Computed values

CaBi₂, film with its surfaces parallel to the (001) planes, thickness: approx. 9 Å
functional: DFT-LDA
remark: doubtful
density of states within about 0.2 eV of the Fermi energy: 0.433 states/eV per atom

dipotassium pentafluoroaluminate (K₂AlF₅) in P4/mmm, No. 123
functional: DFT (PBEsol)
average high-frequency dielectric constant: 1.872
n_avg (long-wavelength limit, mean over directions): 1.368
signed birefringence (nε − nω): 0.025

KO₃Br in R3m, No. 160
functional: DFT-LDA
calculated largest energy gap near the Fermi level: 2.671 eV
calculated energy gap between occupied and unoccupied states: 2.671 eV

TaWCo3Cu in R3m, neutral Cu-on-W antisite, 24-atom cell
functional: DFT-LDA
mean radial shift ⟨Δr⟩ of the defect's first neighbours (negative if inward): 0.000 angstrom
maximum host-atom displacement: 0.163 angstrom

TiV₃Co₂Pd₂Si₄ in Pm, No. 6
functional: SevenNet-l3i5 (machine-learned potential)
cell volume per atom: 13 Å^3/atom

rock-salt ZrC in Fm-3m
functional: DFT (PBE)
cell volume per atom: 13 Å^3/atom
observed: volume = 12.98 Å³/atom (298 K, diffraction)

SnSiS2TeSe, sheet
functional: HSE06 hybrid DFT
remark: doubtful: this k-mesh is coarse for a metal
work function φ: 4.9 eV

GeSb₂Se₄ in R3m, No. 160
functional: rev-vdW-DF2
cell volume per atom: 26 Å^3/atom

Mg4CdO5 in I4/m, Cu substituting for Cd, 1 in 4
functional: HSE06 hybrid DFT
remark: doubtful
calculated largest energy gap near the Fermi level: 3.006 eV

InAl₂P₃ in I4̄m2, No. 119
functional: rVV10
calculated energy band gap: 1.6 eV

(112̄0) PTaC₂ surface in R3m, No. 160, film 15.2 angstroms in thickness
functional: DFT (PBE)
remark: doubtful: it includes the strain energy of another functional's geometry
specific surface energy: 0.6 J/m²

FeCo₂, film with its surfaces parallel to the (0001) planes, thickness ≈ 12 Å, indexed as {111} in the underlying cubic cell, Ir substituted for the outermost Co
functional: PW91
density of states within about 0.2 eV of the Fermi energy: 1.212 states/eV per atom
near-EF spin polarization: 9.86 %
maximum site-projected spin moment: 2.329 μ_B